Simulation summary

We ran HSEsol+SOC on Cu<sub>2</sub>InSn (Pmc2<sub>1</sub>, No. 26) and found that its volume per atom is 17 Å³ per atom. When rhombohedral NdOF (R-3m) is calculated with LDA (VWN), the maximum site-projected spin moment is 2.988 μB. When a neutral Zn vacancy in VPd2Zn (P4/mmm) (32-atom cell) is calculated with r²SCAN+SOC, the N(E) within ~0.4 eV of E<sub>F</sub> is 0.678 states/eV per atom. We ran LDA on Cs<sub>2</sub>MgCl<sub>4</sub> (I4/mmm, No. 139) and found that its calculated smallest direct gap is 5.137 eV. When CoPt (P4/nmm) is calculated with MACE-MPA-0 (machine-learned potential), the ΔE<sub>f</sub> is -0.1 eV per atom. Measurements on CoPt (P4/mmm) find a formation enthalpy of -25 kJ/mol (thermochemical compilation). When TiHf<sub>2</sub>TaSe<sub>8</sub> (C2/m, No. 12) is calculated with vdW-DF-cx, the N(E) within ~0.4 eV of E<sub>F</sub> is 0.371 states/eV per atom. When iridium on the zinc site in stannite-type Cu<sub>2</sub>ZnGeTe<sub>4</sub> (sublattice concentration 1/5) is calculated with SCAN+rVV10 (remark: doubtful: it includes the strain energy of another functional's geometry), the substitutional energy is 1.6 eV. We ran HISS+SOC on HgGa<sub>2</sub>Po<sub>4</sub> (I-42m, No. 121) (remark: doubtful: the gap is so narrow that the bands may be crossed or inverted) and found that its calculated bandgap is 0.1 eV. We ran HISS on a (101) slab of Ga<sub>2</sub>SnBi<sub>2</sub> (I4/mmm, No. 139) (thickness t = 11.2 Å) (remark: doubtful: it includes the strain energy of another functional's geometry) and found that its surface energy is 0.3 J/m^2. When Y<sub>3</sub>ScGeBiTe<sub>2</sub> (Pm, No. 6) is calculated with PBEsol, the bulk modulus B<sub>0</sub> is 65 GPa. We ran r²SCAN+D3(BJ) on a freestanding sheet of Hf<sub>3</sub>S<sub>2</sub>SeTe<sub>3</sub> (R3, No. 146) (4 layers thick) and found that its cleavage energy E<sub>cl</sub> is 0.4 J/m^2. When Sb substituting for Si (site 7 of 11) in Si11C3 (Cm) (1 in 33) is calculated with HSE06 (remark: doubtful: it includes the strain energy of another functional's geometry), the substitutional energy is 1.6 eV. When In6Al2P7Sb (R3m) is calculated with LC-ωPBE, the calculated max. energy gap near E<sub>F</sub> is 4.388 eV and the calculated energy gap between occupied and unoccupied states is 4.388 eV. We ran HSE06 on a neutral gallium-on-antimony antisite defect in GaGeSb (R-3m, No. 166) (supercell size: 24 atoms, reference: pure elements) (remark: doubtful: it includes the strain energy of another functional's geometry) and found that its E<sub>form</sub> is 1.2 eV. We ran r2SCAN on the (10-10) surface of CdZn2Se3 (P31m) (6.1 Å film) and found that its surface energy is 0.4 J/m^2. When Sc substituting for Hf in HfTa5C6 (P-3m1) (1 in 4) is calculated with PET-OMAD-S (machine-learned potential), the substitutional energy is 0.2 eV. We ran PBEsol on Ti<sub>4</sub>Ta<sub>2</sub>C<sub>5</sub> (C2/m, No. 12) and found that its volume per atom is 11 Å³ per atom. When a neutral antimony-on-sulfur antisite defect (site 3 of 4) in a sheet of Sb<sub>6</sub>S<sub>4</sub>Se<sub>2</sub>Te<sub>3</sub> (supercell size: 30 atoms, reference: pure elements) is calculated with PBEsol, the E<sub>form</sub> is 1.2 eV. When a (010) slab of Y<sub>3</sub>GaSi<sub>3</sub> (Imm2, No. 44) (thickness t = 10.4 Å) is calculated with PET-MAD-S 1.6 (machine-learned potential), the surface energy is 1.5 J/m^2. When a (0001) slab of Co<sub>2</sub>Ga<sub>2</sub>Sn (P-3m1, No. 164) (thickness t = 9.7 Å) is calculated with r2SCAN, the average nearest-neighbor distance is 2.442 Å, the slab thickness d between the centres of the outermost atoms is 8.305 Å and the shortest interatomic distance is 2.373 Å. When BaMgZn<sub>2</sub>Ga<sub>2</sub> (P-3m1, No. 164) is calculated with PBEsol, the N(E) within ~0.2 eV of E<sub>F</sub> is 0.432 states/eV per atom, the shear modulus (VRH average) is 33.31 GPa, the E<sub>Hill</sub> is 82.42 GPa, the single-crystal elastic constant C11 is 111.7 GPa, the single-crystal elastic constant C12 is 32.94 GPa and the single-crystal elastic constant C13 is 25.92 GPa. We ran r²SCAN+D3(BJ)-ATM on Ca2RuGa (R3m) and found that its N(E) within ~0.4 eV of E<sub>F</sub> is 0.630 states/eV per atom. When TiPd<sub>4</sub>Al<sub>3</sub> (R-3m, No. 166) is calculated with MACE-MPA-0 (machine-learned potential) (remark: without LO-TO splitting), the maximum zone-center phonon frequency (no LO-TO splitting) is 268 cm^-1. We ran PET-OMAD-S (machine-learned potential) on a (100) slab of Cs<sub>2</sub>TeCl<sub>4</sub>Br<sub>2</sub> (I4/mmm, No. 139) (thickness t = 15.1 Å) and found that its surface energy is 0.1 J/m^2.